Simulation summary

monoclinic Li2HfS3 (P2_1/m) by rev-vdW-DF2 → density 4.54 g cm⁻³, decomposition energy (negative if stable) 22 meV/atom
monoclinic Ca3Co2O6 (C2/c) by r2SCAN+U (remark: the magnetic order is undecided) → magnetic moment per atom 0.36 μB/atom [lab value: Ca3Co2O6 (R-3c): saturation moment per atom 0.4182 μB (single crystal, 10 K, SQUID magnetometry)]
cubic Cs2SBr6 (Fm-3m) by HSE → calculated E_g (direct) 2.46 eV
melilite-type Ba2MgGe2O7 by r2SCANh → V/N 16.2 Å3/atom